Calculations on BaPO3 (Fm-3m) with PBEsol yield a hole eff. mass (directional harmonic avg.) of 0.818 m0.
With vdW-DF2, we obtain for COTe (R3m) a K_0 of 7 GPa.
With PBEsol, we obtain for beta-FeSi2 (under biaxial strain of -3% in the (010) plane) an atomic volume of 12 A^3/atom. When unstrained FeSi2 (Cmce) is measured, the volume is 12.54 Å³/atom (diffraction).
Calculations on NaKMg2BiSb (Aem2) with GW (G₀W₀@r²SCAN) yield a calculated E_g (direct) of 1.320 eV.